Within DFT (r2SCAN), the (100) surface of α-V2O5 (Pmmn) (5.3 Å film) is found to have a calculated minimum direct energy gap of 2.862 eV. In experiments on bulk V2O5 (Pmmn), the smallest direct gap is 2.3 eV (powder, diffuse reflectance).
Within DFT (r2SCAN), the (001) surface of YAgSi (Pnma) (11.9 Å film) is found to have a mean NN distance of 2.724 angstrom, a slab thickness between the outermost nuclei of 10.83 angstrom and a minimum atomic pair distance r_min of 2.628 angstrom.
Within hybrid DFT (HSE06), a substitutional tin impurity at the arsenic site (SnAs) (site 1 of 2) in Al3As2Sb (P6_3mc, hexagonal) (1 in 16) is found to have a calculated max. energy gap near EF of 1.147 eV and a calculated E_gap (HOMO-LUMO) of 0.000 eV.
VPd6Au2 intermetallic (C2/m, monoclinic) was studied in DFT-PBEsol, where its unit-cell parameter a equals 8.710 angstrom, its lattice parameter b equals 3.922 angstrom, its unit cell dimension c equals 8.233 angstrom, its mass density equals 13.47 g/cc, its mean NN distance equals 2.697 angstrom and its cell angle beta (conventional cell) equals 108.3 °.